At the PBEsol level, antimony at the phosphorus position in Ca4PBr5 in C2/m, No. 12 (1 out of 4) shows a substitutional energy of 0.94 eV.
According to LDA, ordered Ta0.75Nb0.25Mo in P4/mmm, No. 123 has a N(E) within ~0.4 eV of E_F of 0.696 states/eV per atom.
According to DSH, Pd substituting for Si in Si2N2O in Cmc21 (1 in 24) has a calculated E_LUMO − E_HOMO of 3.413 eV.
At the HSE06 level, SrCu2AsSb in P4/nmm shows a N(E) within ~0.2 eV of E_F of 0.325 states/eV per atom.
At the HSE06 level, Ti2MnIn in P4/mmm shows a N(E) within ~0.2 eV of E_F of 0.236 states/eV per atom and an average band velocity magnitude at E_F of 3.158 10⁵ m/s.
At the PBEsol level, iridium at the rhodium position (next to 1 P) in ordered RhNiAs0.5P0.5 in P4mm, No. 99 (1 out of 8) shows a N(E) within ~0.4 eV of E_F of 0.237 states/eV per atom.
According to PBEsol, rhenium at the iron position (6-fold site) in magnetite (Fe3O4) (x_Re = 8.33%) (remark: doubtful) has a N(E) within ~0.4 eV of E_F of 0.773 states/eV per atom, a spin polarization P close to the Fermi level of -55.43 %, a total magnetic moment per cell of 46.91 Bohr magnetons and a maximum spin magnetic moment on a single atom of 3.757 Bohr magnetons.
According to PBEsol0, a neutral interstitial neon atom in YK3Cl6 in R-3, No. 148 (30 atoms per supercell) (remark: doubtful: the cell, or its vacuum, may be too small for this result) has a calculated largest gap near E_F of 7.143 eV and a calculated E_LUMO − E_HOMO of 7.143 eV.
At the mBEEF level, a neutral Mo vacancy in Ta3Mo in P4/nmm (32-atom cell, Ta-rich) (remark: doubtful: it includes the strain energy of another functional's geometry) shows a ΔE_f of 2.83 eV.
At the PBEsol level, a (1 1 0)-oriented surface of Al2PdMn in P4/mmm, No. 123 (film 4.0 angstroms in thickness) shows a surface energy of 1.79 J m⁻².
According to r²SCAN, ordered MoIn0.5Ga0.5O4 in C2, No. 5 has a mean bond length at the In site for 8-fold coordination of 2.324 Å and a mean bond length at the Ga site for 8-fold coordination of 2.252 Å.
At the PBEsol level, a neutral missing gold atom in AuCo2S4 in I41/amd, No. 141 (supercell size: 28 atoms, reference: pure elements) shows a ΔE_f of 0.84 eV.
At the SevenNet-l3i5 (machine-learned potential) level, a neutral missing indium atom (site 2 of 3) in Ga4In3Sb7 in P1, No. 1 (supercell size: 28 atoms, reference: pure elements) shows a ΔE_f of 1.05 eV.
According to TM, a (1 0 0)-oriented surface of NiIrCaP2 in I-4m2, No. 119 (film 9.9 angstroms in thickness) has a work function Φ of 3.96 eV.
At the MS-B86bl level, Lu substituting for Sc in La3Sc2Ge3 in P63/mcm (1 in 8) shows a N(E) within ~0.4 eV of E_F of 0.974 states/eV per atom.
According to PET-MAD-S 1.6 (machine-learned potential), PtCaAs in P-6m2, No. 187 has a heat of formation of -1.13 eV per atom.
According to optB86b-vdW, boron at the sulfur position in Bi3Te2S in P-3m1, No. 164 (1 out of 6) (remark: doubtful: it includes the strain energy of another functional's geometry) has a substitutional energy of 4.28 eV.
According to HSE06, a (0 0 1)-oriented surface of BeCsF3 in P212121, No. 19 (film 6.5 angstroms in thickness) has an E_vac − E_VBM of 8.62 eV.
According to r2SCAN+SOC, CuPd8Y3 in Cm, No. 8 has a N(E) within ~0.4 eV of E_F of 0.492 states/eV per atom.
According to r²SCAN, ruthenium at the cobalt position in XA-type GaCoMn2 (1 out of 8) has a N(E) within ~0.4 eV of E_F of 0.427 states/eV per atom, a spin polarization P close to the Fermi level of 13.28 %, a total magnetic moment per cell of 63.01 Bohr magnetons and a maximum spin magnetic moment on a single atom of 3.702 Bohr magnetons.
According to PBEsol, copper at the zinc position in ordered Cd0.5Zn0.5S0.75Se0.25 in Fmm2, No. 42 (x_Cu = 10%) (remark: doubtful: the moment doesn't fit the electron count, so bands are partly filled on this k-mesh) has a total magnetic moment per cell of 0.765 Bohr magnetons and a maximum spin magnetic moment on a single atom of 0.242 Bohr magnetons.
At the LDA level, the (11-20) surface of Zr2Nb2C3 in R-3m (6.4 Å film) shows a N(E) within ~0.2 eV of E_F of 0.732 states/eV per atom.
At the SevenNet-l3i5 (machine-learned potential) level, ZrBaO3 in R-3, No. 148 shows a heat of formation of -3.15 eV per atom. In the lab, ZrBaO3 (Pm-3m) shows a formation enthalpy of -1780 kJ/mol (298 K, Barin's thermochemical tables).
At the HSEsol level, a (1 0 0)-oriented surface of BiSrLi in Pnma, No. 62 (film 12.1 angstroms in thickness) shows an E_vac − E_VBM of 4.02 eV.